How well do first-principles methods describe C9H8O4 (P-1)?

Volume
- calculated, r2SCAN+rVV10: 9.43 Å³/atom
- experiment: 10.05 Å³/atom (150 K, diffraction)